Simulation summary

CsO<sub>12</sub>Se<sub>2</sub>Ta<sub>3</sub> (P-3m1) | PBE+D3 | unit cell dimension a: 5.575 angstrom | c-axis lattice parameter: 10.646 angstrom [measured: a = 5.515, c = 10.571 Å (293 K, diffraction)]
monoclinic NaSbS2 (C2/c), on the r2SCAN structure | mTASK | calculated smallest direct gap: 1.93 eV [measured: NaSbS2 (alloy, Fm-3m): smallest direct gap 2.0 eV (film, optical absorption)]
CsInTe<sub>2</sub> (C2/c), on the r2SCAN+rVV10 structure | r²SCAN0 | calculated smallest direct gap: 3.24 eV
rutile SnO2 (P42/mnm) | B3LYP | volume per atom: 12 Å³/atom [measured: volume 11.97 Å³/atom (diffraction)]
nickel sulfate (Cmcm) | rev-vdW-DF2 | formation energy: -1.2 eV per atom [measured: formation enthalpy -213 kcal/mol (298 K, dissociation pressure)]
ilmenite nickel titanate, on the r2SCAN+U structure | HISS | calculated band gap: 5.1 eV
Heusler GaMn<sub>2</sub>V | HSE06 hybrid DFT | formation energy: -0.4 eV per atom
CdI2-type cobalt(II) iodide | BLYP (remark: it relaxed far from the starting structure) | unit cell dimension a: 4.167 angstrom | c-axis lattice parameter: 11.299 angstrom [measured: a = 3.96, c = 6.65 Å (CdI2 type)]
KBH4 (P42/nmc) | vdW-DF3-opt2 | volume per atom: 12 Å³/atom [measured: volume 12.01 Å³/atom (diffraction)]
spinel cadmium chromium selenide (Fd-3m) | DFT (PBEsol) | G<sub>iso</sub>: 25.7 GPa | isotropic Young's modulus: 69.2 GPa | isotropic transverse contraction ratio: 0.348 | elastic stiffness c11: 98.7 GPa | elastic stiffness c12: 64.2 GPa | elastic stiffness c13: 64.2 GPa
Heusler Ni2MnSn (Fm-3m) | DFT (PBE) | volume per atom: 14 Å³/atom [measured: volume 13.85 Å³/atom (diffraction)]
alpha-samarium (R-3m) | DFT (PBE) (remark: 4f moments left out) | net magnetization: 0.0 Bohr magnetons per atom
α-germanium telluride (R3m) | r²SCAN0 | calculated smallest direct gap: 1.74 eV
C15 YFe2 (Fd-3m) | HSE06 hybrid DFT | net magnetization: 1.3 Bohr magnetons per atom [measured: saturation moment per atom 0.967 μB (cubic, magnetization)]
monoclinic gallium telluride, on the r2SCAN+rVV10 structure | HSE06 hybrid DFT | calculated smallest direct gap: 1.70 eV [measured: band gap 1.8 eV (layered, 0 K)]
AgSe<sub>2</sub>Tl (P-31m) | HSE06, corrected for spin-orbit coupling | calculated band gap: 0.0 eV [measured: AgSe2Tl (phase not stated): band gap 0.72 eV]
AlB2-type holmium diboride | HSEsol | volume per atom: 12 Å³/atom [measured: volume 11.85 Å³/atom (diffraction)]
rock salt lanthanum monosulfide (Fm-3m) | MS2 (remark: without LO-TO splitting) | highest optical phonon frequency at Γ: 262 1/cm
N<sub>8</sub>Si<sub>5</sub>Sr<sub>2</sub> (Pmn2<sub>1</sub>), on the r2SCAN structure | CAM-B3LYP | calculated band gap: 7.5 eV [measured: band gap 4.68 eV (orthorhombic, powder, diffuse reflection spectroscopy)]
YGa (Cmcm) | DFT (PBEsol) | formation energy: -0.7 eV per atom [measured: formation enthalpy -140 kJ/mol (powder, high-temperature direct synthesis calorimetry)]
siderite (iron carbonate) | PBE+U (remark: in its own antiferromagnetic order) | net magnetization: 0.0 Bohr magnetons per atom
cesium tetrachloromercurate (Pnma) | vdW-DF-cx, Reuss's bound, as under hydrostatic pressure | incompressibility: 10 GPa
Cu<sub>2</sub>Rb<sub>2</sub>S<sub>4</sub>Ti (P4<sub>2</sub>/mcm) | r²SCAN0 | calculated smallest direct gap: 3.97 eV
Ag<sub>3</sub>Ba<sub>4</sub>Ge<sub>20</sub> (Pm-3n) | HSE06 hybrid DFT | formation energy: -0.3 eV per atom
AlInP<sub>2</sub> (I-42d), on the r2SCAN structure | QSGW | calculated smallest direct gap: 2.80 eV [measured: In0.5Al0.5P (zincblende random alloy, F-43m): smallest direct gap 2.6 eV (film, low-temperature optical absorption)]
delta-vanadium nitride | BEEF-vdW (remark: in its own antiferromagnetic order) | net magnetization: 0.0 Bohr magnetons per atom
potassium triniobate (Cmcm) | DFT (PBE) | calculated smallest direct gap: 2.79 eV
Pt<sub>3</sub>Tm (Pm-3m) | B3LYP (remark: 4f moments left out) | net magnetization: 0.0 Bohr magnetons per atom
Li<sub>2</sub>SO<sub>4</sub>·H<sub>2</sub>O (P2<sub>1</sub>) | BLYP | ε<sub>inf</sub>: 2.20
perovskite calcium stannate | vdW-DF2 | formation energy: -2.5 eV per atom
AuLaSb<sub>2</sub> (P4/nmm) | r²SCAN0 | unit cell dimension a: 4.409 angstrom | c-axis lattice parameter: 10.773 angstrom [measured: a = 4.434, c = 10.472 Å (tetragonal ZrCuSi2 type, powder XRD)]
TaV<sub>2</sub> Laves phase (Fd-3m) | HSE06+D3 | net magnetization: 0.2 Bohr magnetons per atom